Task: estimate the GGA-PBEsol result for monoclinic KSbSTe (space group P21/m).
Answer: ρ 4.449 g/cm3, avg. NN distance rNN 2.877 angstrom, unit-cell parameter a 7.363 angstrom, unit-cell edge length b 4.235 angstrom, lattice constant c 8.076 angstrom and conventional unit cell angle β 108.2 deg

Task: estimate the HSE06 result for hexagonal CdMnCs2Br6 (space group P-6m2) ((2+2) SL) (remark: not the ground state).
Answer: ρ 4.261 g/cm3, avg. NN distance rNN 2.966 angstrom, unit-cell parameter a 7.812 angstrom, lattice constant c 13.46 angstrom, average distance d_avg from Mn to the 6 nearest atoms 2.706 angstrom and average distance d_avg from Cd to the 6 nearest atoms 2.786 angstrom

Q: What does r²SCAN give for monoclinic TiHfO (space group P2/m) ((1+1) SL)?
A: The ρ is 9.772 g/cm3, the avg. NN distance rNN is 2.212 angstrom, the unit-cell parameter a is 5.007 angstrom, the unit-cell edge length b is 3.094 angstrom, the lattice constant c is 5.316 angstrom and the conventional unit cell angle β is 90.62 deg.

Q: What does r²SCAN give for tetragonal ZnPt2Ni (space group P4/mmm)?
A: The ρ is 15.73 g/cm3, the avg. NN distance rNN is 2.639 angstrom, the unit-cell parameter a is 3.921 angstrom, the lattice constant c is 3.532 angstrom and the average distance d_avg from Pt to the 12 nearest atoms is 2.683 angstrom.

Q: What does r²SCAN give for tetragonal Au3RhTiHf (space group P4mm) ((2+2) SL)?
A: The ρ is 14.98 g/cm3, the avg. NN distance rNN is 2.767 angstrom, the unit-cell parameter a is 3.441 angstrom, the lattice constant c is 17.22 angstrom, the average distance d_avg from Hf to the 10 nearest atoms is 2.853 angstrom and the average distance d_avg from Ti to the 10 nearest atoms is 2.805 angstrom.

Task: estimate the r²SCAN result for tetragonal SnTiS4 (space group I-4) ((1+1) SL).
Answer: ρ 3.038 g/cm3, avg. NN distance rNN 2.297 angstrom, unit-cell parameter a 5.631 angstrom, lattice constant c 10.16 angstrom, average distance d_avg from Sn to the 4 nearest atoms 2.410 angstrom and average distance d_avg from Ti to the 4 nearest atoms 2.274 angstrom

Task: estimate the r²SCAN result for rhombohedral IrAgCo6Ta2Nb2 (space group R3m) ((1+1) SL).
Answer: ρ 12.32 g/cm3, avg. NN distance rNN 2.510 angstrom, unit-cell parameter a 4.802 angstrom, lattice constant c 24.32 angstrom, average distance d_avg from Ir to the 6 nearest atoms 2.426 angstrom and average distance d_avg from Ag to the 6 nearest atoms 2.484 angstrom

Task: estimate the GGA-PBEsol result for IrCo2Ni2 (space group P4/n) (2 + 2 superlattice).
Answer: ρ 12.77 g/cm3, avg. NN distance rNN 2.483 angstrom, unit-cell parameter a 5.595 angstrom, lattice constant c 7.103 angstrom, average distance d_avg from Ni to the 12 nearest atoms 2.510 angstrom and average distance d_avg from Co to the 12 nearest atoms 2.499 angstrom

Q: What does r²SCAN give for orthorhombic AuAgTi2 (space group Pmm2) ((1+1) SL)?
A: The ρ is 9.796 g/cm3, the avg. NN distance rNN is 2.849 angstrom, the unit-cell parameter a is 2.946 angstrom, the unit-cell edge length b is 4.628 angstrom, the lattice constant c is 4.980 angstrom and the average distance d_avg from Ag to the 12 nearest atoms is 2.884 angstrom.

Q: What does GGA-PBEsol give for monoclinic ordered NiZr0.5Ti0.5 (space group Pm) ((3+3) SL)?
A: The ρ is 7.210 g/cm3, the avg. NN distance rNN is 2.532 angstrom, the unit-cell parameter a is 3.111 angstrom, the unit-cell edge length b is 11.88 angstrom, the lattice constant c is 5.033 angstrom and the conventional unit cell angle β is 107.6 deg.

Q: What does r²SCAN give for Ca2SnPbAsP (space group P4mm) (1 + 1 superlattice)?
A: The ρ is 5.189 g/cm3, the avg. NN distance rNN is 2.680 angstrom, the unit-cell parameter a is 4.254 angstrom, the lattice constant c is 9.051 angstrom, the mean nearest-neighbour distance of Sn is 2.469 angstrom and the mean nearest-neighbour distance of Pb is 2.645 angstrom.

Q: What does HSE06 give for monoclinic BiCs2SbTe4 (space group Pm) ((1+1) SL)?
A: The ρ is 5.713 g/cm3, the avg. NN distance rNN is 3.279 angstrom, the unit-cell parameter a is 7.889 angstrom, the unit-cell edge length b is 4.555 angstrom, the lattice constant c is 9.330 angstrom and the conventional unit cell angle β is 106.4 deg.

Q: What does GGA-PBEsol give for orthorhombic InAgCu2 (space group Pmmn)?
A: The ρ is 9.678 g/cm3, the avg. NN distance rNN is 2.672 angstrom, the unit-cell parameter a is 4.455 angstrom, the unit-cell edge length b is 5.813 angstrom, the lattice constant c is 4.635 angstrom and the average distance d_avg from Cu to the 12 nearest atoms is 2.767 angstrom.

Q: What does r²SCAN+D3(BJ) give for 3R-TaS2?
A: The ρ is 6.988 g/cm3, the avg. NN distance rNN is 2.465 angstrom, the unit-cell parameter a is 3.319 angstrom, the lattice constant c is 18.31 angstrom and the average distance d_avg from Ta to the 6 nearest atoms is 2.466 angstrom.
As measured, TaS2 (R3m) has a = 3.32, c = 17.94 Å (3-layer polytype, powder X-ray diffraction). As measured, TaS2 (2s, P63/mmc) has a density of 6.93 g/cm³ (x-ray).

Task: estimate the r²SCAN result for WPtRhCo (space group Pma2) (2 + 2 superlattice).
Answer: ρ 16.26 g/cm3, avg. NN distance rNN 2.605 angstrom, unit-cell parameter a 4.380 angstrom, unit-cell edge length b 9.353 angstrom, lattice constant c 5.391 angstrom and average distance d_avg from Rh to the 12 nearest atoms 2.693 angstrom

Q: What does r²SCAN give for tetragonal CuIrTi2Zr2 (space group P4/mmm) ((1+1) SL)?
A: The ρ is 8.556 g/cm3, the avg. NN distance rNN is 2.775 angstrom, the unit-cell parameter a is 3.112 angstrom, the lattice constant c is 10.70 angstrom, the average distance d_avg from Ti to the 14 nearest atoms is 2.999 angstrom and the average distance d_avg from Zr to the 14 nearest atoms is 3.060 angstrom.

Task: estimate the r²SCAN result for TaWRu4In2 (space group P-3m1) (3 + 3 superlattice).
Answer: ρ 13.23 g/cm3, avg. NN distance rNN 2.712 angstrom, unit-cell parameter a 4.461 angstrom, lattice constant c 21.82 angstrom, average distance d_avg from Ta to the 8 nearest atoms 2.739 angstrom and average distance d_avg from W to the 8 nearest atoms 2.722 angstrom

Q: What does r²SCAN give for Hf2Ru2SiGe (space group P-6m2) (1 + 1 superlattice)?
A: The ρ is 11.26 g/cm3, the avg. NN distance rNN is 2.602 angstrom, the unit-cell parameter a is 4.248 angstrom, the lattice constant c is 6.230 angstrom, the average distance d_avg from Ge to the 3 nearest atoms is 2.453 angstrom and the average distance d_avg from Si to the 3 nearest atoms is 2.453 angstrom.

Task: estimate the r²SCAN result for tetragonal ZnYAsO (space group P4/nmm).
Answer: ρ 5.907 g/cm3, avg. NN distance rNN 2.394 angstrom, unit-cell parameter a 3.940 angstrom, lattice constant c 8.881 angstrom and average distance d_avg from Y to the 4 nearest atoms 2.247 angstrom
Experimentally, it has a = 3.942, c = 8.84 Å (single crystal, single-crystal X-ray diffraction).

Task: estimate the r²SCAN result for trigonal IrCoLiSi (space group P3m1) ((3+3) SL).
Answer: ρ 10.73 g/cm3, avg. NN distance rNN 2.359 angstrom, unit-cell parameter a 3.967 angstrom, lattice constant c 9.747 angstrom, average distance d_avg from Co to the 8 nearest atoms 2.402 angstrom and average distance d_avg from Ir to the 8 nearest atoms 2.462 angstrom

Q: What does r²SCAN give for trigonal ordered YAgSi0.5Ge0.5 (space group P-3m1) ((2+2) SL)?
A: The ρ is 6.518 g/cm3, the avg. NN distance rNN is 2.743 angstrom, the unit-cell parameter a is 4.398 angstrom, the lattice constant c is 15.04 angstrom, the average distance d_avg from Si to the 3 nearest atoms is 2.539 angstrom and the average distance d_avg from Ge to the 3 nearest atoms is 2.539 angstrom.

Task: estimate the r²SCAN result for Zr8Rh2CuAg (space group Pmma) (2 + 2 superlattice).
Answer: ρ 7.758 g/cm3, avg. NN distance rNN 2.857 angstrom, unit-cell parameter a 10.86 angstrom, unit-cell edge length b 4.681 angstrom, lattice constant c 9.326 angstrom and average distance d_avg from Cu to the 8 nearest atoms 2.851 angstrom

Q: What does GGA-PBEsol give for Mn3Fe3Ge2 (space group Pmmm) (1 + 1 superlattice) (remark: doubtful)?
A: The ρ is 8.889 g/cm3, the avg. NN distance rNN is 2.432 angstrom, the unit-cell parameter a is 3.964 angstrom, the unit-cell edge length b is 3.977 angstrom, the lattice constant c is 5.659 angstrom and the average distance d_avg from Fe to the 8 nearest atoms is 2.436 angstrom.

Q: What does HSE06+D3 give for AlSbGa2Se4Te2 (space group R3m) (1 + 1 superlattice)?
A: The ρ is 5.347 g/cm3, the avg. NN distance rNN is 2.568 angstrom, the unit-cell parameter a is 3.912 angstrom, the lattice constant c is 60.41 angstrom, the average distance d_avg from Al to the 6 nearest atoms is 2.679 angstrom and the average distance d_avg from Sb to the 6 nearest atoms is 2.895 angstrom.